First-principles data

When layered perovskite strontium pyroniobate (Cmc2<sub>1</sub>) is calculated with RPBE, the electronic part of the relative permittivity (ε<sub>el</sub>) is 4.44. When CdCl2-type cobalt(II) chloride (r2SCAN+U+rVV10 relaxed structure) is calculated with HSE06 (remark: on the structure from r²SCAN+U+rVV10), the electronic part of the relative permittivity (ε<sub>el</sub>) is 3.41. We ran r2SCAN with independent particles and r2SCAN's gap on cubic diamond (carbon) (using the r²SCAN-relaxed structure) and found that its electronic part of the relative permittivity (ε<sub>el</sub>) is 5.70. As measured, it has an electronic permittivity of 5.7. When lithium barium fluoride (Pm-3m) (geometry optimized at the r²SCAN-D4 level) is calculated with r²SCAN, the electronic part of the relative permittivity (ε<sub>el</sub>) is 2.51. We ran PBE on (NH4)6Sb4(SO4)3F12 (P3) (remark: it relaxed far from the starting structure) and found that its electronic part of the relative permittivity (ε<sub>el</sub>) is 2.51. We ran PBE+D3 on rock-salt KCl (Fm-3m) and found that its electronic part of the relative permittivity (ε<sub>el</sub>) is 2.34. Experimentally, it has an electronic permittivity of 2.2 (sylvite, above 10^12 Hz). We ran r2SCAN+D3 on 1T-zirconium(IV) sulfide and found that its electronic part of the relative permittivity (ε<sub>el</sub>) is 8.13. As measured, it has an electronic permittivity of 9.23 (in the basal plane, infrared reflectivity). We ran revPBE on C-type scandia and found that its electronic part of the relative permittivity (ε<sub>el</sub>) is 4.57. Measurements on it find an electronic permittivity of 4 (square of refractive index). When Be<sub>2</sub>(BO<sub>3</sub>)(OH) (Pbca) is calculated with PBE0, the electronic part of the relative permittivity (ε<sub>el</sub>) is 2.48. We ran r2SCAN0 on alpha-dibismuth trimolybdenum dodecaoxide and found that its electronic part of the relative permittivity (ε<sub>el</sub>) is 4.38. When rock-salt CaS (Fm-3m) (on the r2SCAN structure) is calculated with PBEsol (remark: on the structure from r²SCAN), the electronic part of the relative permittivity (ε<sub>el</sub>) is 5.12. We ran r2SCAN0 on Ca<sub>3</sub>Al<sub>2</sub>Si<sub>3</sub>O<sub>12</sub> (Ia-3d) and found that its electronic part of the relative permittivity (ε<sub>el</sub>) is 2.88. When CaSi<sub>2</sub>B<sub>2</sub>O<sub>8</sub> (Pnma) is calculated with PBE, the electronic part of the relative permittivity (ε<sub>el</sub>) is 2.82. When strontium nitrate (Pa-3) is calculated with RPBE, the electronic part of the relative permittivity (ε<sub>el</sub>) is 2.34. Experimentally, it has an electronic permittivity of 2.46. When Al2Mo3O12 (P21/c) is calculated with HSE06+D3 (remark: D3 may have made this false), the electronic part of the relative permittivity (ε<sub>el</sub>) is 3.01. We ran r²SCAN on strontium azide (Fddd) and found that its electronic part of the relative permittivity (ε<sub>el</sub>) is 2.84.